DFT results

| crystal | symmetry | case | method | result | experiment |
|---|---|---|---|---|---|
| Co7Au | Fm-3m | on the lattice of Co7Cu | BEEF-vdW | elastic modulus C44 167.1 GPa; largest local magnetic moment (spin contribution) 1.654 μB; Poisson's ratio from the Hill-averaged bulk and shear moduli 0.319 | - |
| BaZrN2 (barium zirconium nitride) | #129 | +3% uniaxial strain along [001] | DSH | calculated electronic band gap 2.46 eV | unstrained BaZrN2 (P4/nmm): band gap = 1.97 eV (polycrystal, optical absorption edge) |
| Fe10Ga5Sn | Immm | - | WC | density of electronic states g(E) within roughly 0.4 eV on either side of the Fermi level 0.902 states/eV per atom; spin polarization around the Fermi energy -52.05 %; largest local magnetic moment (spin contribution) 2.147 μB | - |
| Ag2CrFS2 | #164 | spins parallel | GAM | net spin moment 0.50 Bohr magnetons per atom | - |
| sulphur | #14 | - | r²SCAN+D3(BJ) | d_max from S to its first coordination shell 2.199 angstrom | - |
| Ba2CdS3 (barium cadmium sulfide) | #62 | - | r2SCAN meta-GGA | calculated E_g (direct) 2.640 eV | - |
| CsRbNaAs (cesium rubidium sodium arsenide) | #186 | - | r²SCAN+D3(BJ)-ATM | calculated E_g (direct) 0.648 eV | - |
| TaFeIrNi | Pmmm | - | vdW-DF-C09 | density of electronic states g(E) within roughly 0.2 eV on either side of the Fermi level 0.591 states/eV per atom; average electron speed at the Fermi level 3.416 10⁵ m/s; spin polarization around the Fermi energy -47.95 %; largest local magnetic moment (spin contribution) 1.693 μB | - |